formula	symmetry	system	functional	remark	result	experiment
RhGa3	P4_2/mnm	-	r2SCAN	-	V/N 17.3 Å³ per atom	RhGa3 (Cmc21): volume 15.56 Å³/atom (diffraction)
V2HfMoO8	Cmm2	(010) surface, 10.0 Å film	PBEsol	-	work function φ 4.83 eV	-
In2AlSb3	Imm2	-	vdW-DF3-opt2	doubtful: the gap is so narrow that the bands may be crossed or inverted	theoretical direct band gap 0.050 eV	-
NbW3Se8	Imm2	-	HISS	-	density of states within about 0.4 eV of the Fermi energy 0.189 states/eV per atom	-
Ta4Mo5 (110) surface	I4/mmm	20.3 Å thick film	PET-MAD-S 1.6 (machine-learned potential)	-	surface energy 2.76 J/m2	-
Pd2Zn3Al2	C2/m	(001) surface, 12.6 Å film	r2SCAN	-	work function φ 4.35 eV	-
Ga3Bi	P4mm	point defect In_Bi, 1 of 8 replaced	HISS	-	density of states within about 0.4 eV of the Fermi energy 0.343 states/eV per atom	-
TaW3Mo3N7	Cm	neutral Mo vacancy (site 3 of 3), 42-atom cell	HSE06	-	density of states within about 0.4 eV of the Fermi energy 0.328 states/eV per atom	-